{"compound": "ordered Sn₀.₈Ge₀.₂Te(100) surface", "space_group": "I4, No. 79", "system": "t_film = 14.7 Å", "method": "HSE12", "ionization energy [eV]": 4.53}
{"compound": "ordered Cd₀.₈Zn₀.₂S", "system": "(010) surface slab, slab thickness ca. 10 Å, Miller indices {110} in the underlying cubic lattice, Te substitution at the outermost S positions", "method": "HSE06", "ionization energy [eV]": 5.24}
{"compound": "Cd₄HgS₃Se₂(010) surface", "space_group": "R3m, No. 160", "system": "t_film = 6.3 Å", "method": "PBEsol", "ionization energy [eV]": 5.70}
{"compound": "BaGaAlTe₄(100) surface", "space_group": "P4/nbm, No. 125", "system": "t_film = 12.6 Å", "method": "LDA", "ionization energy [eV]": 5.45}
{"compound": "RuSbAs(110) surface", "space_group": "P2₁/c, No. 14", "system": "t_film = 12.4 Å", "method": "HISS+SOC", "remark": "doubtful", "ionization energy [eV]": 5.14}
{"compound": "Cu2MnSiS4", "space_group": "I-42m", "system": "(100) surface, 10.6 Å film", "method": "PBEsol", "ionization energy [eV]": 6.10}
{"compound": "MoTe₂ (molybdenum ditelluride)", "system": "2D slab", "method": "HISS", "ionization energy [eV]": 5.31}
{"compound": "Na₃H₂I(100) surface", "space_group": "Immm, No. 71", "system": "t_film = 8.6 Å", "method": "PBEsol", "ionization energy [eV]": 4.78}
{"compound": "InGa3PAs3", "space_group": "R3m", "system": "(11-20) surface, 10.1 Å film", "method": "SOGGA", "ionization energy [eV]": 4.92}
{"compound": "GaAlNSb", "space_group": "Cc", "system": "(010) surface, 3.7 Å film", "method": "r2SCAN", "ionization energy [eV]": 5.40}
{"compound": "ordered In₀.₅Ga₀.₅Se", "space_group": "Pmma, No. 51", "system": "2D slab, 1L nanosheet", "method": "r2SCAN+D3(BJ)", "ionization energy [eV]": 6.04}
{"compound": "AgCuAl₂Te₄(100) surface", "space_group": "I4̄2m, No. 121", "system": "t_film = 12.1 Å", "method": "r2SCAN", "ionization energy [eV]": 5.29}
{"compound": "PbSnTe2", "system": "(11-20) film, about 9 Å thick ({110} on the underlying cubic axes)", "method": "HSE06", "ionization energy [eV]": 4.72}
{"compound": "CaMg₅As₄(112̄0) surface", "space_group": "P3̄m1, No. 164", "system": "t_film = 8.6 Å", "method": "PBEsol", "ionization energy [eV]": 4.34}
{"compound": "Sc₂Te₃ (scandium(III) telluride)", "space_group": "P2₁/m, No. 11", "system": "(010) surface, t_film = 4.1 Å", "method": "HSE12s", "ionization energy [eV]": 6.13}
{"compound": "GaAs (gallium(III) arsenide)", "space_group": "P4₂/mnm, No. 136", "system": "(100) surface, t_film = 6.9 Å", "method": "PBEsol", "ionization energy [eV]": 5.07, "observed": "GaAs (F-43m): ionisation energy = 5.4 eV (single crystal, (100) face, 298 K, photoemission yield spectroscopy)"}
{"compound": "clinopyroxene CaZnGe₂O₆(001) surface", "system": "t_film = 7.9 Å", "method": "PBEsol", "ionization energy [eV]": 6.59}
{"compound": "AsP", "space_group": "P3m1, No. 156", "system": "2D slab, 4-layer-thick film", "method": "HSE06+D3(BJ)", "remark": "doubtful", "ionization energy [eV]": 5.82}
{"compound": "α-magnesium sesquicarbide(001) surface", "system": "t_film = 7.4 Å", "method": "HSE06", "ionization energy [eV]": 4.12}
{"compound": "ordered GaTe₀.₅S₀.₅", "system": "neutral sulfur vacancy (VS) in a sheet, 48 atoms per supercell", "method": "r2SCAN", "remark": "doubtful", "ionization energy [eV]": 5.02}
{"compound": "Sr₃P₂ (strontium phosphide)", "space_group": "P3̄m1, No. 164", "system": "(101̄0) surface, t_film = 17.6 Å", "method": "WC", "ionization energy [eV]": 3.49}
{"compound": "BaCaPb(100) surface", "space_group": "P4/nmm, No. 129", "system": "t_film = 10.5 Å", "method": "PBEsol", "ionization energy [eV]": 2.65}
{"compound": "Ti₂GeO₆(001) surface", "space_group": "P4₂/mnm, No. 136", "system": "t_film = 13.2 Å", "method": "HISS", "ionization energy [eV]": 7.48}
{"compound": "HfTi₂SiC₄(112̄0) surface", "space_group": "P3m1, No. 156", "system": "t_film = 8.4 Å", "method": "HSE06", "ionization energy [eV]": 4.18}
{"compound": "CuP₂BiSe₆", "space_group": "R3̄, No. 148", "system": "2D slab, 1L nanosheet", "method": "HSE06+D3", "remark": "doubtful", "ionization energy [eV]": 6.33}
{"compound": "InGaNAs(112̄0) surface", "space_group": "P3m1, No. 156", "system": "t_film = 7.5 Å", "method": "WC", "ionization energy [eV]": 5.09}
{"compound": "PbSnSTe(010) surface", "space_group": "P2₁/m, No. 11", "system": "t_film = 4.3 Å", "method": "r2SCAN", "ionization energy [eV]": 4.87}
{"compound": "MnZnF₄(010) surface", "space_group": "P2₁/c, No. 14", "system": "t_film = 4.8 Å", "method": "PBEsol", "remark": "not the ground state", "ionization energy [eV]": 5.84}
{"compound": "monoclinic aluminium niobate(001) surface", "space_group": "C2/m, No. 12", "system": "t_film = 6.2 Å", "method": "r2SCAN", "ionization energy [eV]": 7.12}
{"compound": "CaSnO3", "space_group": "Pnma", "system": "(100) surface, 11.4 Å film", "method": "r2SCAN+rVV10", "ionization energy [eV]": 6.55, "observed": "CaSnO3 (Pnma): ionisation energy = 8.305 eV (film, 12 nm, in situ UPS)"}
{"compound": "SiS₂ (silicon disulfide)", "system": "gallium-for-silicon substitution (GaSi) in a sheet, doped with 4.17% gallium", "method": "HISS", "ionization energy [eV]": 7.27}
{"compound": "sigma-Ni2P2O7", "space_group": "P21/c", "system": "(010) surface, 14.7 Å film", "method": "r2SCAN", "remark": "not the ground state", "ionization energy [eV]": 7.06}